DFT results

| formula | symmetry | case | experiment | functional | remark | computed band gap [eV] |
|---|---|---|---|---|---|---|
| rhombohedral Te4 Zr3 | R-3m | - | - | LDA (VWN) | - | 0.00 |
| tetragonal O2 Sb1 Tl1 | P4mm | -2.25% biaxial strain in the (001) plane | - | HSE06@PBE | - | 1.53 |
| rhombohedral Ag2 Nb1 O6 Ta1 | R3 | +3% biaxial strain in the (0001) plane | - | revTPSS | - | 1.91 |
| hexagonal Na3Sb | P63/mmc | - | band gap 1.1 eV (α) | PBE+D3(BJ) | - | 0.57 |
| Zr2CN | R-3m | -0.75% uniaxial strain along [11-20] | - | DFT (LDA) | - | 0.00 |
| tetragonal Mo1 Nb2 O6 | P42/mnm | -2.25% uniaxial strain along [001] | - | DFT-PBEsol | - | 0.00 |
| rhombohedral As1 Ga5 P4 | R3m | -0.8% uniaxial strain along [1-100] | unstrained As1 Ga5 P4 (alloy, F-43m): band gap 2.2 eV (300 K) | DFT-PBEsol | - | 1.14 |
| orthorhombic Co1 Li6 Mn1 N4 | I222 | -1.5% biaxial strain in the (001) plane | - | DFT-PBEsol | doubtful | 0.00 |